Formula; Symmetry; Case; lab value; Method; Calculated band gap [eV]
ZrPtAg; I4mm; on the lattice of TiPtAg; -; DFT-HSE06; 0.00
Lu3Al; Pm-3m; on the lattice of La3Al; -; DFT-r2SCAN; 0.00
NaLiRaSnSe4; I-4; -; -; RS-DDH; 3.25
WZ indium(III) phosphide; -; -; InP (P63mc): band gap 1.42 eV (nanostructure, 300 K, photoluminescence); evGW0@PBEsol; 1.24